Simulation summary

SevenNet-0 (machine-learned potential) predicts that InAuCuPd (space group Pmmm, #47) has a volume of 16.6 Å³/atom.

vdW-DF3-opt2 gives C8H5ClN4 (space group P-1) a volume of 10.7 Å³/atom. Experimentally, it has a volume of 11.48 Å³/atom (187 K, diffraction).

SevenNet-l3i5 (machine-learned potential) predicts that Sc₂Se₃ (space group R-3, #148) has a volume of 25.0 Å³/atom.

DFT-PBEsol predicts that HfSnO4 (space group P4/nmm) has a volume of 10.8 Å³/atom.